First-principles data

| Formula | Space group | Case | experiment | Theory | Calculated band gap [eV] |
|---|---|---|---|---|---|
| NbV3Ni8 | Immm | +0.5% biaxial strain parallel to (001) | - | DFT-HSE06 | 0.00 |
| MgCd3Te4 | P3m1 | - | - | DFT-r2SCAN | 1.50 |
| molybdenum monocarbide | Cmcm | - | MoC (phase not stated): band gap 0 eV (a metal, no gap) | HISS | 0.00 |
| LaPt2Si | R-3m | - | - | r2SCAN+SOC | 0.00 |
| SnCdS2 | C2 | with the lattice vectors of SnHgS2 | - | DFT-HSE06 | 1.06 |
| MgSe2 | Pnnm | - | - | DFT-HSE06 | 2.05 |
| ordered Hg0.2Zn0.8Te | R3m | uniaxial [1-100] strain of +1.5% | - | DFT-HSE06 | 1.22 |
| MgZn2S3 | P3m1 | pressure: 2 GPa | - | DFT (LDA) | 2.57 |
| TlAgS | P4/nmm | - | - | HISS | 1.40 |
| layered antiperovskite Li7O2Br3 | I4/mmm | - | - | DFT-PBEsol | 4.45 |
| KTlAu2Te2 | C2/m | - | - | DFT-r2SCAN | 0.00 |
| ordered Si0.5Ge0.5 | Imm2 | -1.6% biaxial strain parallel to (001) | Si0.5Ge0.5 (alloy, amorphous): optical gap 1.43 eV (film, hydrogenated a-Si,Ge:H, about 50 at.% Ge, magnetron sputtered, Tauc plot) | WC | 0.00 |
| TaNiIr2 | I-4m2 | - | - | r2SCAN+rVV10 | 0.00 |
| In3GaSe2S2 | Cm | pressure: 6 GPa | - | optB88-vdW | 0.31 |
| hexagonal gallium(III) phosphide | - | uniaxial [11-20] strain of +1.6% | GaP (wurtzite, P63mc): band gap 2.13 eV (nanostructure, 4 K) | DD-RSH-CAM | 1.98 |
| Sr2SCl2 | P-3m1 | with the lattice vectors of Ca2SCl2 | - | r2SCAN+D3(BJ) | 3.78 |
| CsZn2BO3Cl2 | R32 | - | - | DFT (LDA) | 3.86 |
| K2YBiS4 | P2/m | +2.25% uniaxial strain along [100], other dimensions held | - | GW (G0W0@r2SCAN) | 3.28 |
| barium metaphosphate | P-31m | - | - | DFT-HSE06 | 6.69 |
| CaGeSe2 | R-3m | - | - | DFT-HSE06 | 1.99 |
| Pt8NiAu | P4/m | - | - | DFT-r2SCAN | 0.00 |
| BaHfAs2 | R-3m | - | - | revTPSS | 0.00 |
| silver aluminum disulfide | P4_2/m | with the lattice vectors of AgAlSe2 | unstrained AgAlS2 (I-42d): band gap 3.13 eV (single crystal, room-temperature gap) | r2SCAN0 | 5.03 |
| CrIr3 | Pm-3m | -1.5% biaxial strain parallel to (110) | - | LAK | 0.00 |